Calculations on substitutional Nb on the Zr site (NbZr) in m-ZrO2 with the study of a defect in HSE06 (with r2SCAN's lattice and size correction) yield a HSE06 donor charge transition level below the conduction band minimum of 1.60 eV, a HSE06 defect acceptor level above the VBM of 4.32 eV and a min(E_T − E_V, E_C − E_T) for the deepest defect level in HSE06 of 1.60 eV.
Calculations on YNi3ZnAl (P-62m, #189) with DFT (r2SCAN) yield a density of 6.78 g/cm³, an energy relative to competing phases of 5 meV per atom, an energy of cohesion of 4.36 eV atom⁻¹ and an electronic density of states at the Fermi level N(E_F) of 0.44 per eV per atom.
With DFT (r2SCAN), we obtain for Hf2MoHg (P4/mmm) a magnetic moment of 0.00 μ_B/atom.
With DFT (r2SCAN), we obtain for the (40-1) surface of Lu16O16TeSe7 (C2/m) a surface energy γ of 0.70 J/m².
Calculations on UB12 (Fm-3m, #225) with r2SCAN+rVV10 yield a bulk modulus B_0 of 234 GPa. When UB12 (Fm-3m) is measured, the bulk modulus is 249 GPa.
With DFT (PBEsol), we obtain for the TaNb2B4 (015) surface (Immm, #71) a workfunction of 4.54 eV.
With r2SCAN+rVV10, we obtain for Nb3Ir (Pm-3n, #223) a density of 11.55 g/cm³, an energy relative to competing phases of -112 meV per atom, an energy of cohesion of 7.46 eV atom⁻¹ and an electronic density of states at the Fermi level N(E_F) of 0.55 per eV per atom. Experiment gives it a density of 11.52 g/cm³.
Calculations on Ga2BiTe (P-3m1) with r2SCAN+rVV10 yield a cell volume per atom of 31.1 Å³ per atom.
With DFT (r2SCAN), we obtain for LiBiSi2O6 (C2/c, #15) an electronic part of the relative permittivity at the r²SCAN level of 3.44.
Calculations on Y3MoO6 (R-3, #148) with a search for hops corrected in HSE06 (with a learned potential, which alone relaxed some or all structures) yield a copper interstitial migration energy along the most favorable pathway (HSE06) of 0.946 eV.
With DFT (r2SCAN), we obtain for the A15 Nb3Te (321) surface a surface energy γ of 1.76 J/m².
Calculations on InNb2S4 (Imm2, #44) with r2SCAN+rVV10 yield a formation energy from the elements of -1.14 eV atom⁻¹.
With hybrid DFT (HSE06), we obtain for In2TeSe2 (I41md, #109) a calculated band gap E_g of 2.20 eV.
Calculations on Y2Ni2Bi (Cmmm) with DFT (r2SCAN) yield a cell volume per atom of 21.1 Å³ per atom.
Calculations on SrNb2O6 (Pm-3, #200) with hybrid DFT (HSE06) yield a calculated minimum vertical gap between the valence and conduction bands of 2.86 eV and a calculated E_gap with SO coupling of 2.82 eV. As measured, SrNb2O6 (P21/c) has a band gap of 4.18 eV (powder, UV-vis diffuse reflectance absorption edge).
With DFT (r2SCAN), we obtain for the Mn5Si (010) surface (C2/m, #12) a surface energy γ of 1.67 J/m².
With DFT (r2SCAN), we obtain for LaCuGa3 (P4/nmm, #129) a formation energy from the elements of -0.56 eV atom⁻¹.
Calculations on AgGaTeSe (I212121, #24) with an optimally tuned hybrid (PBE-based) yield a tuned short-range Fock exchange fraction α of 31.0 % and a Wannier function spread (tuning orbital) of 3.21 Å².
Calculations on Re2C (Pbcn, #60) with DFT (r2SCAN) yield a bulk modulus B_0 of 366 GPa. Measurements on Re2C (P63/mmc) find a bulk modulus of 405 GPa (powder XRD under compression).
Calculations on BaAs2S4 (P21/c) with HSEsol yield a cell volume per atom of 23.9 Å³ per atom.
Calculations on grossular (Ca3Al2Si3O12) with DFT (r2SCAN) yield a formation energy from the elements of -3.32 eV atom⁻¹. As measured, it has a formation enthalpy of -6646.2 kJ/mol (grossular, 298 K).
With DFT (r2SCAN), we obtain for Ta3V7Si6 (Cm, #8) a formation energy from the elements of -0.61 eV atom⁻¹.
Calculations on MoO(SO4) (P-1) with hybrid DFT (HSE06) yield a calculated minimum vertical gap between the valence and conduction bands of 2.23 eV, a calculated E_gap with SO coupling of 2.12 eV, a density of 3.86 g/cm³ and an energy relative to competing phases of 9 meV per atom.
With r2SCAN+rVV10, we obtain for Cu16Cd8Sn7ReTe16S16 (Fmm2, #42) a formation energy from the elements of -0.31 eV atom⁻¹.
Calculations on ScGeTe4 (Cmc21) with r2SCAN+rVV10 yield a cell volume per atom of 29.7 Å³ per atom.
Calculations on Er2PdGa3 (Cm, #8) with DFT (r2SCAN) yield a bulk modulus B_0 of 96 GPa.
Calculations on LaHf2Ir2 (I4/mmm) with DFT (r2SCAN) yield a density of 13.04 g/cm³, an energy relative to competing phases of -15 meV per atom, an energy of cohesion of 7.08 eV atom⁻¹ and an electronic density of states at the Fermi level N(E_F) of 0.84 per eV per atom.
Calculations on KBaIr (P-3m1) with DFT (r2SCAN) yield a site magnetic moment (max.) of 0.48 μ_B, a magnetization of 0.00 T, an absolute DOS spin polarization at E_F of 0.00 % and an energy by which FM order is favored over the best competing order of -5 meV per magnetic atom.
Calculations on ZnGeO3 ilmenite with a hybrid's calculation of manganese's light (HSE06 ΔSCF on r2SCAN+U's structure, scaled to measurement) yield a luminescence energy of divalent manganese of 1.919 eV.
With vdW-DF3-opt2, we obtain for Ta2NbTe6 (C2/m, #12) a density of 8.60 g/cm³, an energy relative to competing phases of -4 meV per atom and an electronic density of states at the Fermi level N(E_F) of 0.38 per eV per atom.
With r2SCAN+rVV10, we obtain for the (211) surface of Th3Ni3Sb4 (I-43d) (no spin) (remark: may be polar) a surface energy γ of 1.58 J/m².
With DFT (r2SCAN), we obtain for the (041) surface of Ta4Ga2N (Pbam) a workfunction of 4.07 eV.